Q: What does LDA give for Be2F3I [Cm] (+1.5% uniaxial strain along [010], other dimensions held)?
A: The calculated smallest direct gap is 4.987 eV.

Measurements on VAsO5 (P21/c) find a volume of 11.92 Å³/atom (298 K, diffraction).
Q: What does r²SCAN+D3(BJ) give for VAsO₅ [P4/nmm, no. 129]?
A: The volume is 12 Å³/atom.

Q: What does r²SCAN+rVV10 give for C₅As₄ [R3c, no. 161] (at 2 GPa)?
A: The volume is 13 Å³/atom.

Task: estimate the rVV10 result for Mo2ReSnS8 [Amm2].
Answer: density of states within about 0.4 eV of the Fermi level 0.310 states/eV per atom

Task: estimate the r2SCAN result for Mg₂HfSbO₆ [R3, no. 146].
Answer: volume 11 Å³/atom

Q: What does HSE06 give for CoGaAl2 [Cmcm] (-1% biaxial strain in the (010) plane)?
A: The density of states within about 0.2 eV of the Fermi level is 0.218 states/eV per atom, the energy relative to the unstrained cell is 1.537 meV/atom and the mean in-plane stress, positive in tension is -1.896 GPa.

Q: What does PBEsol give for Pb3CdSeTe3 [Cm] (remark: doubtful)?
A: The hole mass (harmonic mean over directions) is 0.184 m_e.

Task: estimate the mTASK result for Ti₅Ta [P6̄2m, no. 189] (+2.4% uniaxial strain along [0001]).
Answer: density of states within about 0.2 eV of the Fermi level 1.218 states/eV per atom

Q: What does r2SCAN give for Ti₅MoCo₄ [P4/mmm, no. 123]?
A: The lattice constant a is 3.031 Å, the lattice constant c is 14.66 Å, the density is 7.039 g/cm³ and the mean distance to the nearest neighbour is 2.578 Å.

Task: estimate the GFN1-xTB (tight binding) result for Si₂CN₄ [Aea2, no. 41] (-4.5% biaxial strain in the (010) plane).
Answer: mean electron mass 1.64 m_e

Q: What does PBEsol+SOC give for Rh₂AuGe [Fm3̄m, no. 225]?
A: The density of states within about 0.2 eV of the Fermi level is 0.604 states/eV per atom and the mean Fermi velocity is 3.575 10⁵ m/s.

Task: estimate the HSE06 result for Ti₂Cr₆C₄AsP₃ [Cm, no. 8].
Answer: net moment 0.9 μB/atom